Calculated properties

CoNi$_2$Cu$_2$Al$_5$ in No. 99 was studied in PET-OMat-S (machine-learned potential), where its C44 equals 101.8 GPa and its ν$_H$ equals 0.326.

A neutral sulfur vacancy (site 4 of 5) in a sheet of Mo$_3$S$_5$Te (27-atom simulation cell) was studied in DFT-r2SCAN (remark: doubtful), where its CBM depth below vacuum equals 4.2 eV.

A nanosheet of CuAsO$_2$ was studied in DFT-PBEsol, where its CBM depth below vacuum equals 2.5 eV.

A neutral tungsten vacancy (next to 3 Mo and 5 W) in TaW$_4$Mo in No. 11 (24-atom simulation cell) was studied in r2SCAN+SOC, where its density of electronic states g(E) within roughly 0.4 eV on either side of the Fermi level equals 0.539 states/eV per atom.

Within r2SCAN+D3(BJ)-ATM, a neutral Ag-on-In antisite (next to 9 Ag and 3 In) in Ag5In4 in P-1 (36-atom cell) is found to have a density of electronic states g(E) within roughly 0.4 eV on either side of the Fermi level of 0.316 states/eV per atom.

Within DFT-HSE06, a (11$\bar{2}$0)-oriented surface of MgHf$_2$C in No. 160 (8.1 Å thick layer) is found to have a density of electronic states g(E) within roughly 0.2 eV on either side of the Fermi level of 0.442 states/eV per atom.

Within DFT-HSE06, the (110) surface of Fe3Co3Pt2Ni2 in P4mm (3.9 Å film) is found to have a net spin moment of 1.8 Bohr magnetons per atom.

Within DFT-HSE06, LaVO4 in P4/nbm is found to have a computed band gap E$_g$ of 4.1 eV. Measurements on LaVO4 (monoclinic monazite, P21/c) find a band gap of 3.5 eV (powder).